| Compound | Symmetry | System | Theory | Theoretical smallest direct gap [eV] | expt. |
|---|---|---|---|---|---|
| PbYAgS₂Se | Cmcm, #63 | - | AM05 | 1.537 | - |
| Cd₂HgZn₃S₆ | P3m1, #156 | -2% isotropic strain within the (101̄0) plane | HSE06 | 1.905 | - |
| zinc-blende BP | - | -3.6% isotropic strain within the (111) plane | GW (G₀W₀@PBE) | 3.601 | BP (F-43m): smallest direct gap 4.25 eV (film, photo- and electroreflectance) |
| BeIn₂SiN₄ | I4̄2m, #121 | - | rSCAN | 1.749 | - |